Simulation summary

According to r²SCAN, HgPuO4 [P21/c] has an E_form of -1.87 eV atom⁻¹.
According to r²SCAN, Ti2Mn4Zn3C3 [C2/c] has an E_form of -0.29 eV atom⁻¹.
At the r²SCAN level, D022 ZrAl₃ shows an E_form of -0.49 eV atom⁻¹. Measurements on ZrAl3 (D023 tetragonal (tI16), I4/mmm) find a formation enthalpy of -206.4 kJ/mol (298 K, solution calorimetry in liquid Al).
At the r²SCAN level, La2Co2Ge2N [C2/m] shows an E_form of -0.76 eV atom⁻¹.